Computed values

With r2SCAN+rVV10, we obtain for TiGe3N5 (Pnma, #62) a calculated minimum direct band gap of 1.09 eV.
With r2SCAN+rVV10, we obtain for GeRu2O7 (P2_1/c, #14) a calculated minimum direct band gap of 0.26 eV.
With r2SCAN meta-GGA, we obtain for Li2MnN2 (Ibam, #72) a calculated minimum direct band gap of 0.83 eV.
With HSE06 hybrid DFT, we obtain for fluorite cadmium(II) fluoride a calculated minimum direct band gap of 5.80 eV and a calculated band gap with SOC of 5.20 eV. When it is measured, the smallest direct gap is 8.4 eV and the band gap is 8.0 eV (approximate).